Task: estimate the r2SCAN+rVV10 result for Ti$_2$Bi (space group I4/mmm).
Answer: volume 20 Å³ per atom

Task: estimate the r2SCAN+rVV10 result for Na$_2$PbF$_6$ (space group Immm).
Answer: volume 13 Å³ per atom

Task: estimate the DFT-r2SCAN result for CoAl$_3$O$_6$ (space group R-3).
Answer: volume 9 Å³ per atom

Q: What does r2SCAN+rVV10 give for Ac$_3$SbSe$_3$ (space group C2)?
A: The volume is 31 Å³ per atom.

Q: What does DFT-PBE give for CsCl-type IrGa (space group Pm-3m)?
A: The volume is 14 Å³ per atom.
In the lab, it shows a volume of 13.55 Å³/atom (diffraction).

Q: What does DFT-r2SCAN give for HoAl$_2$ (space group Fd-3m)?
A: The volume is 20 Å³ per atom.

Task: estimate the r2SCAN+rVV10 result for LiTiON (space group P-3m1).
Answer: volume 10 Å³ per atom

Task: estimate the DFT-r2SCAN result for HfAgGa (space group P-6m2).
Answer: volume 18 Å³ per atom

Q: What does DFT-PBEsol give for ScAlO$_3$ perovskite (space group Pnma)?
A: The volume is 9 Å³ per atom.
When it is measured, the volume is 9.30 Å³/atom (283 K, diffraction).

Task: estimate the DFT-r2SCAN result for ErZrOs$_2$ (space group P4/mmm).
Answer: volume 18 Å³ per atom

Task: estimate the DFT-r2SCAN result for InLuBaO4 (space group Pnma, No. 62).
Answer: volume 15 Å³ per atom

Q: What does r2SCAN+rVV10 give for KRh$_2$As$_2$ (space group I4/mmm)?
A: The volume is 21 Å³ per atom.

Q: What does DFT-r2SCAN give for Y$_2$NiRu (space group Fm-3m)?
A: The volume is 19 Å³ per atom.

Q: What does r2SCAN+rVV10 give for HgCd$_2$F$_6$ (space group P-3m1)?
A: The volume is 13 Å³ per atom.

Task: estimate the DFT-r2SCAN result for ScIn(AsO$_4$)$_2$ (space group P2$_1$/c).
Answer: volume 13 Å³ per atom

Task: estimate the DFT-r2SCAN result for LaTaO4 (space group I41/a).
Answer: volume 14 Å³ per atom
Experimentally, LaTaO4 (Cmc21) has a volume of 13.61 Å³/atom (diffraction).

Task: estimate the DFT-r2SCAN result for CuF (space group P3$_1$21).
Answer: volume 12 Å³ per atom

Task: estimate the r2SCAN+rVV10 result for BaY$_2$Se$_4$ (space group Pnma).
Answer: volume 29 Å³ per atom

Q: What does DFT-r2SCAN give for SmIrSi (space group I41md)?
A: The volume is 20 Å³ per atom.

Q: What does DFT-r2SCAN give for Dy$_5$Pd$_2$Pb (space group I4/mcm)?
A: The volume is 26 Å³ per atom.

Task: estimate the r2SCAN+rVV10 result for BaZnBr$_4$ (space group P2$_1$2$_1$2$_1$).
Answer: volume 33 Å³ per atom

Q: What does DFT-r2SCAN give for ReCoP (space group Pnma)?
A: The volume is 12 Å³ per atom.

Task: estimate the r2SCAN+rVV10 result for ordered Ga$_{0.5}$Al$_{0.5}$I$_2$ (space group I-4).
Answer: volume 41 Å³ per atom

Q: What does r2SCAN+rVV10 give for Th$_7$Se$_8$ (space group Fm-3m)?
A: The volume is 27 Å³ per atom.

Q: What does DFT-r2SCAN give for BaPoO$_3$ (space group Pnma)?
A: The volume is 20 Å³ per atom.

Task: estimate the DFT-r2SCAN result for ZnMoO$_4$·H$_2$O (space group Fddd).
Answer: volume 17 Å³ per atom

Task: estimate the DFT-r2SCAN result for Mg$_2$IrH$_7$ (space group Fm-3m).
Answer: volume 7 Å³ per atom

Q: What does DFT-r2SCAN give for MgRh$_2$Te$_4$ (space group C2/m)?
A: The volume is 25 Å³ per atom.

Q: What does r2SCAN+rVV10 give for NaCl-type BaPo?
A: The volume is 46 Å³ per atom.

Task: estimate the DFT-r2SCAN result for Ru2NdP2 (space group I4/mmm, No. 139).
Answer: volume 17 Å³ per atom

Q: What does DFT-r2SCAN give for Cs3WO4F (space group I4/mcm)?
A: The volume is 23 Å³ per atom.

Q: What does DFT-r2SCAN give for Nb2In2C (space group P-3m1)?
A: The volume is 18 Å³ per atom.